Benchmark for Ce2Zn17 (R-3m)

Volume: measured: 16.68 Å³/atom (diffraction) | calculated: GGA-PBEsol 15.56 Å³/atom; r²SCAN 15.99 Å³/atom; PET-OMat-S (machine-learned potential) 16.55 Å³/atom; MACE-MPA-0 (machine-learned potential) 16.41 Å³/atom; GGA-PBE 16.53 Å³/atom
Lattice constant c: measured: 13.285 Å (diffraction) | calculated: GGA-PBEsol 13 Å; GGA-PBE 13.27 Å
Band gap: measured: 0 eV (a metal, no gap) | calculated: MS-B86bl 0.00 eV; LDA (VWN) 0.00 eV; GGA-PBE 0.00 eV; GGA-PBEsol 0.00 eV; r²SCAN 0.00 eV; PBEsol+SOC 0.00 eV; LDA 0.00 eV
Lattice constant a: measured: 9.091 Å (diffraction) | calculated: GGA-PBEsol 8.875 Å; GGA-PBE 9.054 Å